Within r2SCAN, delafossite ScAgO<sub>2</sub> in R-3m, rhombohedral is found to have a theoretical minimum direct energy gap of 3.230 eV.
Within LDA, N (elemental nitrogen) in P4<sub>2</sub>/mnm, tetragonal is found to have a theoretical minimum direct energy gap of 6.401 eV. When N2 (Pa-3) is measured, the optical gap is 8.5 eV (film, 6 K, VUV absorption).
Within r2SCAN, AgInTeS in I2<sub>1</sub>2<sub>1</sub>2<sub>1</sub>, orthorhombic (-2% uniaxial strain along [100]) is found to have a theoretical minimum direct energy gap of 0.654 eV.
Within PBE0, Si<sub>3</sub>C<sub>4</sub> in C2/m, monoclinic (+4.5% shear strain between [100] and [010]) is found to have a theoretical minimum direct energy gap of 3.147 eV.